Computed values

Formula & Space group & Case & Functional & Remark & Volume [Å³/atom] & observed \\
\hline
Te$_4$Sb$_3$AsI$_4$ & Cm & - & rVV10 & - & 37.0 & - \\
Al2Sn2Se3S & Fmm2 & -1.5% uniaxial strain along [010] & r²SCAN & - & 25.6 & - \\
ordered Cd$_{0.5}$Zn$_{0.5}$S & R3m & - & Stillinger-Weber (force field) & - & 22.2 & - \\
Ti$_2$PtIrCu$_2$Al$_2$ & P$\bar{4}$m2 & - & SG4 & - & 13.9 & - \\
ScZn2 & P-3m1 & - & optB86b-vdW & - & 16.8 & - \\
TiTaMnPt & F$\bar{4}$3m & - & MACE-MPA-0 (machine-learned potential) & - & 15.2 & - \\
BaSr$_4$N$_2$Se$_2$ & C2/m & - & r²SCAN & - & 27.4 & - \\
SiSSe & Cmmm & at 2 GPa & PET-MAD-S 1.6+D3(BJ) (machine-learned potential) & - & 22.3 & - \\
Ir4Co & I4/m & - & r²SCAN & - & 13.7 & - \\
CaThBr$_6$ & C2/m & - & HSE06+D3(BJ) & - & 34.2 & - \\
Ba$_2$SrSb$_2$ & P$\bar{3}$m1 & - & GGA-PBEsol & - & 41.1 & - \\
MgCuAl & P-62m & - & HSEsol+SOC & - & 16.2 & - \\
Sr$_5$CaAs$_4$P$_2$ & Amm2 & - & HISS+SOC & - & 29.1 & - \\
Ba$_2$Al$_2$O$_5$ & C2/m & - & r²SCAN & - & 14.1 & - \\
CuIn & P63/mmc & - & HSE06 & - & 19.1 & - \\
BaNb$_2$O$_6$ & C2/m & -1.6% uniaxial strain along [001] & optB88-vdW & - & 15.7 & unstrained BaNb2O6 (P21/c): volume = 13.86 Å³/atom (diffraction) \\
Rb2ZnSnTe4 & I-42m & - & PET-MAD-S 1.6 (machine-learned potential) & - & 35.8 & - \\
Ba$_2$PbSnO$_6$ & C2/m & - & r²SCAN & - & 14.9 & - \\
RbTaF6 & Fm-3m & - & PET-MAD-S 1.6 (machine-learned potential) & - & 26.2 & - \\
BaCa$_2$Y & P4/mmm & - & HSE03 & - & 44.9 & - \\
MgSeO$_4$ & I$\bar{4}$ & - & PET-OMAD-S (machine-learned potential) & - & 18.7 & - \\
Ca$_4$Au$_4$As$_3$P & Cm & - & r²SCAN & doubtful & 22.0 & - \\
RbKPdBr$_4$ & Pmmm & - & GGA-PBEsol & - & 34.7 & - \\
Co2HfSi2 & I4/mmm & -0.75% biaxial strain in the (100) plane & GGA-PBEsol & - & 12.9 & - \\